We ran LDA on the (100) TiWO₄ surface (P4̄2₁m) (d_slab = 9.6 Å) and found that its work function Φ is 5.22 eV.
When the (010) PtPdGe₂ surface (Pmc2₁) (d_slab = 18.5 Å) is calculated with AM05, the work function Φ is 4.57 eV.
We ran PBE on the (111) fcc Cu surface (d_slab = 4.1 Å) (remark: doubtful: the k-mesh, or the interpolation on it, may be too coarse) and found that its work function Φ is 4.79 eV. Experiment gives the (111) surface of Cu (Fm-3m) a work function of 4.86 eV (single crystal, (111) face, photoelectric).
We ran LDA on the (010) surface of WMo (Cmmm) (8.9 Å film) and found that its work function Φ is 4.99 eV.
When the (11-20) surface of Lu (P63/mmc) (8.6 Å film) is calculated with r²SCAN, the work function Φ is 3.18 eV. Experimentally, Lu (P63/mmc) has a work function of 3.3 eV (experimental value quoted from Michaelson's 1977 compilation).
When the (100) surface of Ti2GeSi3 (C2) (8.4 Å film) is calculated with PBE, the work function Φ is 4.20 eV.
When the (010) TaNb₂CN₂ surface (Imm2) (d_slab = 6.6 Å) is calculated with r²SCAN, the work function Φ is 2.99 eV.
When the (010) surface of TiB (Pnma) (7.6 Å film) is calculated with PBE, the work function Φ is 3.87 eV.
When the (010) Ga₃P₂Sb surface (Imm2) (d_slab = 6.1 Å) is calculated with PBE, the work function Φ is 4.68 eV.
We ran LDA on a 2D sheet of NbOSe (P6₃mc) (layer count 1) (remark: doubtful) and found that its work function Φ is 5.55 eV.
We ran PBE+D3(BJ) on a 2D sheet of CoSO (P3m1) (number of layers: 3) (remark: doubtful) and found that its work function Φ is 5.51 eV.
We ran PBEsol on the (100) surface of D022 TiAl3 (I4/mmm) (3.8 Å film) and found that its work function Φ is 4.31 eV.
When the (112̄0) PdAuAl₄ surface (R3̄m) (d_slab = 8.5 Å) is calculated with PBE, the work function Φ is 4.43 eV.
We ran PBEsol on the (112̄0) WC-type NbN surface (P6̄m2) (d_slab = 4.4 Å) and found that its work function Φ is 3.89 eV. As measured, NbN (phase not stated) has a work function of 3.92 eV.
When the (010) TiIrSi surface (Pnma) (d_slab = 7.7 Å) is calculated with LDA, the work function Φ is 4.60 eV.
When the (001) rock-salt TiN surface (d_slab = 6.4 Å) is calculated with PBE, the work function Φ is 2.87 eV. Experiment gives TiN (Fm-3m) a work function of 3.74 eV (approximate value).